Computed values

With GGA-PBE, we obtain for cubic double perovskite Sr2CdWO6 (space group #225) (at 2 GPa) an electron effective mass of 2.09 m_e.
With WC, we obtain for La3TiAl2O9 (space group #65) (+0.8% biaxial strain in the (001) plane) a density of states within about 0.4 eV of the Fermi level of 0.244 states/eV per atom, a spin polarisation near the Fermi level of 43.24 % and a largest spin moment on one atom of 0.653 μB.
Calculations on Si3CGe2 (space group #44) (+1% uniaxial strain along [010]) with GGA-PBE yield a longest distance from Ge to its first shell of neighbours of 2.425 Å and a mean transverse strain of -0.212 %.
With revPBE, we obtain for VCo2NiSi2 (space group P21/m) (+1% uniaxial strain along [001], other dimensions held) a density of states within about 0.4 eV of the Fermi level of 0.875 states/eV per atom.
Calculations on Mg2ZnO3 (space group #164) (+2% biaxial strain in the (0001) plane) with GGA-PBEsol yield a strain normal to the (0001) plane of -1.554 %.
With GGA-PBE, we obtain for scheelite-type YCrO4 (+2% biaxial strain in the (001) plane) a strain normal to the (001) plane of -1.874 %.
Calculations on Sr2HfZrO6 (space group #123) with r²SCAN yield a volume of 14.1 Å³/atom.
With rSCAN, we obtain for AlBP2 (space group #115) a formation energy of -0.35 eV/atom.
Calculations on ordered Ta0.5Nb0.5Ir (space group #123) (+0.8% biaxial strain in the (001) plane) with r²SCAN yield a density of states within about 0.2 eV of the Fermi level of 0.773 states/eV per atom, an energy relative to the unstrained cell of 2.814 meV/atom and a mean in-plane stress, positive in tension of 3.858 GPa.
With GGA-PBEsol, we obtain for LaLuO3 (space group #12) (+2% uniaxial strain along [100], other dimensions held) (remark: doubtful) a hole mass (harmonic mean over directions) of 2.116 m_e.
With GGA-PBEsol, we obtain for TlInN2 (space group P3m1) a lowest optical phonon at the zone centre (negative if imaginary) of 42.78 cm⁻¹.
Calculations on In5PAs2Sb2 (space group R3m) with PET-OMat-S (machine-learned potential) yield a volume of 31.7 Å³/atom.
With GGA-PBE, we obtain for Ti2CN (space group #59) a density of states within about 0.2 eV of the Fermi level of 0.291 states/eV per atom.
With DFT-LDA, we obtain for α-quartz SiO2 (remark: without LO-TO splitting) a highest zone-center phonon of 1146 cm-1. When SiO2 (P3221) is measured, the highest zone-centre phonon is 1157 cm⁻¹ (1.5 K, infrared reflectivity fit).
With GGA-PBEsol, we obtain for SrAuSi3 (space group I4mm) (+0.75% biaxial strain in the (001) plane) (remark: without LO-TO splitting) a highest zone-center phonon of 354 cm-1.
With RPBE, we obtain for gamma-MoC (space group P-6m2) a density of states within about 0.2 eV of the Fermi level of 0.211 states/eV per atom, a mean Fermi velocity of 5.650 10⁵ m/s, a Drude plasma energy (mean over directions) of 4.274 eV, a Drude plasma energy (in the basal plane) of 4.429 eV, a Drude plasma energy (along c) of 3.946 eV and a resistivity times mean free path, ρλ (mean over directions) of 16.18 10⁻¹⁶ Ω m².